* samarium bismuth tungsten oxide SmBiW2O9 (space group Pnma, No. 62): revPBE (remark: 4f levels left out) theoretical min. direct gap 3.14 eV
* Pd(IO3)2 (palladium iodate) (space group Pbca, No. 61), r2SCAN+rVV10 optimized structure: evGW0 theoretical min. direct gap 3.28 eV
* wurtzite-stannite Cu2CdGeS4 (space group Pmn21), on the r2SCAN structure: r²SCANh theoretical min. direct gap 1.49 eV; vs measured: band gap 2.04 eV (powder, external quantum efficiency edge)
* mixed-valence perovskite AuCsCl3, r2SCAN+rVV10 optimized structure: CAM-B3LYP theoretical min. direct gap 3.30 eV
* NaSc(SeO3)2 (space group Pnma), on the r2SCAN structure: G₀W₀@r²SCAN theoretical min. direct gap 6.65 eV; vs measured: optical gap 5.5 eV (298 K, UV-vis diffuse reflectance)
* iridarsenite (IrAs2) (space group P21/c): r²SCAN+rVV10 theoretical min. direct gap 1.23 eV
* calcite-type FeBO3 (space group R-3c), on the r2SCAN+U structure: HISS theoretical min. direct gap 4.72 eV
* barium samarium indium telluride Ba2SmInTe5 (space group Cmc21, No. 36): revTPSS (remark: 4f levels left out) theoretical min. direct gap 0.73 eV
* rhombohedral gallium fluoride, at the r2SCAN geometry: G₀W₀@r²SCAN, plus r²SCAN's shift by spin-orbit coupling theoretical min. direct gap 10.22 eV; vs measured: band gap 9.6 eV (rhombohedral)
* PbSiO3 (lead metasilicate) (space group P2/c, No. 13): vdW-DF-cx theoretical min. direct gap 3.14 eV
* MnPSe3 (manganese phosphorus triselenide) (space group R-3, No. 148), r2SCAN+rVV10 optimized structure: CAM-B3LYP theoretical min. direct gap 5.26 eV; vs measured: band gap 2.29 eV (295 K, optical transmission)
* thallium tantalum sulfide Tl4Ta2S11 (space group P-1, No. 2), r2SCAN+rVV10 optimized structure: G₀W₀@r²SCAN theoretical min. direct gap 2.49 eV
* holmium nickel antimonide HoNiSb (space group F-43m, No. 216): PBE0 (remark: 4f levels left out) theoretical min. direct gap 2.10 eV
* CaTa4O11 (space group P6322), on the r2SCAN structure: DD-RSH-CAM with spin-orbit coupling theoretical min. direct gap 6.26 eV; vs measured: band gap 4.5 eV (optical transmission)
* silver copper sulfide Ag3CuS2 (space group I41/amd, No. 141), at the r2SCAN geometry: CAM-B3LYP theoretical min. direct gap 3.52 eV; vs measured: band gap 1.05 eV (tetragonal, 298 K, direct, approximate value)
* LiOH (space group P4/nmm): revPBE+D3 theoretical min. direct gap 4.67 eV